Benchmark for β′-MoO3

Volume: calculated: PBEsol 13.63 Å³/atom; r2SCAN 13.4 Å³/atom; r²SCAN+rVV10 12.76 Å³/atom; r²SCAN+U+rVV10 12.75 Å³/atom; r²SCAN+U 13.37 Å³/atom; rVV10 13.35 Å³/atom; rev-vdW-DF2 13.11 Å³/atom; PET-MAD-S 1.6 (machine-learned potential) 13.4 Å³/atom; PET-OMAD-S (machine-learned potential) 13.49 Å³/atom; LDA 12.32 Å³/atom | experiment: 13.18 Å³/atom (diffraction); 13.34 Å³/atom (diffraction)